Crystal & Space group & Case & Theory & Refractive index at 589 nm with excitons & measured \\
\hline
zinc-blende BeSe & F-43m & +3% biaxial strain in the (001) plane, other dimensions held & HSE06+BSE & 2.647 & - \\
rock-salt BN & - & - & G0W0+BSE & 2.951 & BN (zinc blende, F-43m): refractive index 2.1 (300 K, infrared) \\
Sc$_{2}$InGa$_{3}$N$_{6}$ & P$\bar{3}$m1, trigonal & - & HSE06+BSE & 2.962 & - \\
Ga$_{2}$Si$_{2}$O$_{7}$ & C2/m, monoclinic & - & HSE06+BSE & 1.883 & - \\
gahnite (ZnAl$_{2}$O$_{4}$) & - & -1.5% biaxial strain in the (001) plane & HSE06+BSE & 1.828 & unstrained ZnAl2O4 (spinel, Fd-3m): refractive index 1.805 (at 589 nm) \\
P & R-3m & at 2 GPa & HSE06+BSE & 2.929 & P (white, I-43m) at ambient pressure: refractive index 2.093 (at 657 nm) \\
Mg$_{3}$ZnSe$_{4}$ & P$\bar{4}$3m, cubic & - & HSE06+BSE & 2.519 & - \\
CaTlSeBr & R3m & - & HSE06+BSE & 2.601 & - \\
wurtzite MgTe & - & +3% shear strain between [11-20] and [0001] & HSE06+BSE & 2.743 & - \\
Mg5ZnO6 & P4/mmm & +1% biaxial strain in the (001) plane & HSE06+BSE & 1.870 & - \\
ferroelectric orthorhombic ZrO$_{2}$ & - & +2.4% shear strain between [001] and [010] & HSE06+BSE & 2.346 & unstrained ZrO2 (phase not stated): refractive index 2.13 \\
GaAl2P3 & P3m1 & at 4 GPa & HSE06+BSE & 3.215 & - \\
KAlS$_{2}$ & P$\bar{4}$m2, tetragonal & - & HSE06+BSE & 2.177 & - \\
GaSnIO6 & P312 & - & G0W0+BSE & 2.505 & - \\
BaSrCa$_{2}$O$_{2}$S$_{2}$ & P3m1, trigonal & - & HSE06+BSE & 2.186 & - \\
BeCN2 & I-4m2 & -2% uniaxial strain along [001] & HSE06+BSE & 2.034 & - \\
Ga$_{2}$O$_{3}$ & R$\bar{3}$, rhombohedral & - & HSE06+BSE & 2.087 & Ga2O3 (C2/m): refractive index 1.93 \\
LaScO$_{3}$ & Imma, orthorhombic & - & G0W0+BSE & 2.127 & LaScO3 (Pnma): refractive index 2.15 (film, ellipsometry at 400 nm) \\
zinc-blende BP & F-43m & - & G0W0+BSE & 3.215 & refractive index 3.26 (at 514.5 nm, 298 K, Brewster angle) \\
Be$_{2}$RuH$_{6}$ & Fm$\bar{3}$m, cubic & - & HSE06+BSE & 2.905 & - \\
CsPb$_{2}$F$_{5}$ & I4/mmm, tetragonal & -1.6% uniaxial strain along [100] & HSE06+BSE & 2.026 & - \\
lithium aluminum selenide & I$\bar{4}$2d & - & G0W0+BSE & 2.334 & - \\
Ba4HfSnO8 & Cmmm & - & HSE06+BSE & 2.125 & - \\
AlGaN2 & P4/nmm & 4 + 4 superlattice & HSE06+BSE & 2.419 & - \\
Be2ZnCdSe4 & Pm & - & HSE06+BSE & 2.797 & - \\
K2NiF4-type Ca$_{2}$SiO$_{4}$ & - & - & HSE06+BSE & 1.964 & Ca2SiO4 (β (larnite), P21/c): refractive index 1.715 (at 589 nm) \\
KHS & P2$_{1}$/m, monoclinic & -1.2% biaxial strain in the (001) plane & HSE06+BSE & 1.952 & - \\
CuCNSe & R3m & - & HSE06+BSE & 2.419 & - \\
Be$_{2}$SSe & I$\bar{4}$2d, tetragonal & at 10 GPa & HSE06+BSE & 2.503 & - \\
Cs$_{2}$Li$_{4}$Br$_{5}$Cl & I$\bar{4}$2m, tetragonal & at 1 GPa & HSE06+BSE & 1.855 & - \\
Ba$_{4}$ZnO$_{5}$ & I4, tetragonal & - & HSE06+BSE & 2.111 & - \\
SnGeHfO6 & P312 & - & G0W0+BSE & 2.126 & - \\